| formula | symmetry | experimental value | theory | remark | result |
|---|---|---|---|---|---|
| marcasite-type RuP2 | Pnnm | volume 14.42 Å³/atom (diffraction) | PBEsol | - | volume 14.3 Å³/atom |
| CrBr3 | No. 148 | volume 25.74 Å³/atom (diffraction) | LAK | - | volume 28.1 Å³/atom |
| avicennite (Tl2O3) | - | volume 14.62 Å³/atom (diffraction) | LDA | - | volume 14.4 Å³/atom |
| cubic CdF2 | - | static permittivity 8.3 (fluorite) | HSE06 | - | static dielectric constant 9.0 |
| LaCsP4O12 | No. 4 | - | revPBE+D3 | - | formation energy -2.38 eV/atom |
| epsilon-FeSi | P213 | highest zone-centre phonon 454 cm⁻¹ (cubic B20, single crystal, 4 K, far-infrared reflectivity) | optB86b-vdW | without LO-TO splitting | highest zone-center phonon 470 cm-1 |
| alpha-CaF2 | - | refractive index 1.434 (fluorite, visible light); CaF2 (Fm-3m): size of the birefringence 0.0025 (evaporated film, from columnar microstructure, optic axis normal to film) | r²SCAN | of the electrons alone, at long wavelengths | refractive index 1.48; birefringence 0.000 |
| trirutile Ta2MgO6 | - | - | PBE | - | formation energy -2.86 eV/atom |